cubic diamond (C) / r2SCAN+rVV10 / cell volume per atom 6 Å³/atom; vs measured: volume = 5.67 Å³/atom (313 K, diffraction)
BaGd2CuO5 in Pnma / RPBE / cell volume per atom 15 Å³/atom; vs measured: volume = 14.16 Å³/atom (diffraction)
O3-LiVO$_2$ / revPBE+D3 / cell volume per atom 8 Å³/atom
praseodymium lutetium selenide (PrLuSe$_3$) in Cmcm / RPBE / cell volume per atom 28 Å³/atom; vs measured: volume = 25.67 Å³/atom (193 K, diffraction)